* calcium pyrovanadate [P-1, #2]: PBEsol formation energy -2.84 eV/atom; vs observed: formation enthalpy -3083 kJ/mol (298 K, Kubaschewski's thermochemical tables)
* In3Ga3AlAs7 [R3m]: BEEF-vdW (remark: doubtful: it includes the strain energy of another functional's geometry) formation energy -0.27 eV/atom
* D019 GaTi3: PET-OMat-S (machine-learned potential) formation energy -0.32 eV/atom
* Al2CuRh [Fm-3m, #225]: PBEsol formation energy -0.63 eV/atom
* PtMoHf2 [Fm-3m, #225]: RPA@r²SCAN formation energy -0.65 eV/atom
* Ta3TiC4 [Pmmm]: r2SCAN formation energy -0.86 eV/atom
* BiIn2AgI6 [R3, #146]: AM05 formation energy -0.63 eV/atom
* La4TeSe3At4 [Cm, #8]: HSE06+D3(BJ) formation energy -1.96 eV/atom
* Sc3N2 [R-3m]: HSE06 formation energy -1.65 eV/atom
* In4Sb3Se [I-42m, #121]: r2SCAN formation energy -0.25 eV/atom
* MoHfSi4C6 [Pmm2, #25]: LDA (remark: doubtful: it includes the strain energy of another functional's geometry) formation energy -0.03 eV/atom
* TiZrHfN3 [P63mc, #186]: HSE06 (remark: doubtful: it includes the strain energy of another functional's geometry) formation energy -1.71 eV/atom
* Ag2SrSe2 [I4/mmm, #139]: r²SCAN+D3(BJ) (remark: doubtful: it includes the strain energy of another functional's geometry) formation energy -0.95 eV/atom
* CdSc3Ag2 [P4/mmm]: TPSS formation energy -0.28 eV/atom
* CoCs2Cl4F2 [I4/mmm, #139]: WC (remark: doubtful: it includes the strain energy of another functional's geometry) formation energy -1.71 eV/atom
* NiHf2La [P4/mmm, #123]: r2SCAN formation energy 0.00 eV/atom
* PbLi2GeSe3S [Cm, #8]: PET-OMat-S (machine-learned potential) formation energy -0.76 eV/atom
* half-Heusler NiTiSb: MS2 formation energy -0.55 eV/atom
* PdFe4Cr [F-43m, #216]: rVV10 (remark: doubtful) formation energy 0.06 eV/atom
* GaScS3 [P21/m, #11]: PET-OMat-S+D3(BJ) (machine-learned potential) formation energy -1.37 eV/atom
* Ga2InZnBa [Imm2, #44]: vdW-DF-cx formation energy -0.43 eV/atom
* PbCdK2O4 [P2/m, #10]: r2SCAN formation energy -1.39 eV/atom
* Ge3As4 [P-43m, #215]: rev-vdW-DF2 formation energy -0.01 eV/atom
* Li5NaH4At2 [C222, #21]: r²SCAN+D3(BJ)-ATM formation energy -0.68 eV/atom